Simulation summary

Q: What does GGA-PBEsol give for hexagonal La2AuSi3 (space group P-6m2)?
A: The elastic constant C33 is 127.4 GPa, the elastic constant C44 is 62.41 GPa, the Drude plasma energy (mean over directions) is 3.790 eV, the Drude plasma energy (in the basal plane) is 4.436 eV, the Drude plasma energy (along c) is 1.933 eV and the resistivity times mean free path, ρλ (mean over directions) is 17.38 10⁻¹⁶ Ω m².

Q: What does HSE give for tetragonal AgGa3 (space group P4/mmm)?
A: The elastic constant C33 is 112.1 GPa, the elastic constant C44 is 3.81 GPa, the Poisson's ratio (Hill average) is 0.415, the longitudinal speed of sound in a polycrystal is 3.273 km/s, the transverse speed of sound in a polycrystal is 1.244 km/s and the elastic Debye temperature is 161.0 K.

Task: estimate the rVV10 result for trigonal Hf3SSe3Te2 (space group P3m1).
Answer: elastic constant C33 42.07 GPa, elastic constant C44 10.65 GPa and Poisson's ratio (Hill average) 0.241

Q: What does r²SCAN give for trigonal BaLu2Se3 (space group P-3m1)?
A: The elastic constant C33 is 95.68 GPa, the elastic constant C44 is 56.01 GPa, the Poisson's ratio (Hill average) is 0.271, the longitudinal speed of sound in a polycrystal is 3.850 km/s, the transverse speed of sound in a polycrystal is 2.159 km/s and the elastic Debye temperature is 242.0 K.

Q: What does GGA-PBEsol give for V2Mn3 (space group I4/mmm)?
A: The elastic constant C33 is 495.8 GPa, the elastic constant C44 is 96.22 GPa, the Poisson's ratio (Hill average) is 0.305, the longitudinal speed of sound in a polycrystal is 7.406 km/s, the transverse speed of sound in a polycrystal is 3.923 km/s and the elastic Debye temperature is 582.8 K.

Q: What does PBE0 give for tetragonal K2SCl4 (space group I4/mmm)?
A: The elastic constant C33 is 22.49 GPa, the elastic constant C44 is 5.15 GPa, the Poisson's ratio (Hill average) is 0.268, the longitudinal speed of sound in a polycrystal is 3.249 km/s, the transverse speed of sound in a polycrystal is 1.830 km/s and the elastic Debye temperature is 194.1 K.

Q: What does LC-ωPBE+SOC give for RbMg4Sb3 (space group P4/mmm)?
A: The elastic constant C33 is 37.27 GPa, the elastic constant C44 is 5.69 GPa, the Poisson's ratio (Hill average) is 0.275, the longitudinal speed of sound in a polycrystal is 3.406 km/s, the transverse speed of sound in a polycrystal is 1.899 km/s and the elastic Debye temperature is 201.3 K.

Task: estimate the r²SCAN result for Nb2Si (space group I4/mcm).
Answer: elastic constant C33 295.4 GPa, elastic constant C44 123.8 GPa, Poisson's ratio (Hill average) 0.281, longitudinal speed of sound in a polycrystal 6.829 km/s, transverse speed of sound in a polycrystal 3.772 km/s and elastic Debye temperature 493.9 K

Q: What does GGA-PBEsol give for tetragonal ordered Sr0.5Ca1.5Zn (space group P4/mmm)?
A: The elastic constant C33 is 43.27 GPa, the elastic constant C44 is 15.25 GPa, the Drude plasma energy (mean over directions) is 3.681 eV, the Drude plasma energy (in the basal plane) is 3.927 eV, the resistivity times mean free path, ρλ (mean over directions) is 17.71 10⁻¹⁶ Ω m² and the resistivity times mean free path, ρλ (in the basal plane) is 16.80 10⁻¹⁶ Ω m².

Task: estimate the HISS result for BaSr2In (space group I4/mmm).
Answer: elastic constant C33 19.17 GPa, elastic constant C44 13.04 GPa, Poisson's ratio (Hill average) 0.230, longitudinal speed of sound in a polycrystal 2.814 km/s, transverse speed of sound in a polycrystal 1.666 km/s and elastic Debye temperature 151.1 K

Task: estimate the GGA-PBEsol result for Cs2ScLuS4 (space group P-3m1).
Answer: elastic constant C33 104.5 GPa, elastic constant C44 28.53 GPa, Poisson's ratio (Hill average) 0.247, longitudinal speed of sound in a polycrystal 4.232 km/s, transverse speed of sound in a polycrystal 2.453 km/s and elastic Debye temperature 274.5 K

Q: What does GGA-PBEsol give for tetragonal SrMgGa2Al (space group I-4m2)?
A: The elastic constant C33 is 107.9 GPa, the elastic constant C44 is 50.68 GPa, the Drude plasma energy (mean over directions) is 4.376 eV, the Drude plasma energy (in the basal plane) is 4.825 eV, the Drude plasma energy (along c) is 3.298 eV and the resistivity times mean free path, ρλ (mean over directions) is 20.36 10⁻¹⁶ Ω m².

Task: estimate the GGA-PBEsol result for hexagonal W2RhC (space group P6_3/mmc).
Answer: elastic constant C33 527.0 GPa, elastic constant C44 125.3 GPa, Poisson's ratio (Hill average) 0.313, longitudinal speed of sound in a polycrystal 5.598 km/s, transverse speed of sound in a polycrystal 2.920 km/s and elastic Debye temperature 415.5 K

Q: What does GGA-PBEsol give for trigonal SrTlO6I (space group P312)?
A: The elastic constant C33 is 83.90 GPa, the elastic constant C44 is 33.50 GPa, the Poisson's ratio (Hill average) is 0.318, the longitudinal speed of sound in a polycrystal is 4.498 km/s, the transverse speed of sound in a polycrystal is 2.322 km/s and the elastic Debye temperature is 312.0 K.

Task: estimate the GGA-PBEsol result for tetragonal TaNi2Al (space group P4/mmm).
Answer: elastic constant C33 282.4 GPa, elastic constant C44 133.4 GPa, Poisson's ratio (Hill average) 0.319, longitudinal speed of sound in a polycrystal 5.411 km/s, transverse speed of sound in a polycrystal 2.792 km/s and elastic Debye temperature 398.4 K
In the lab, TaNi2Al (Fm-3m) shows a Debye temperature of 299 K (calorimetric, low-temperature specific heat).

Task: estimate the rVV10 result for trigonal TiPtS3Te (space group P3m1).
Answer: elastic constant C33 40.44 GPa, elastic constant C44 10.30 GPa and Poisson's ratio (Hill average) 0.278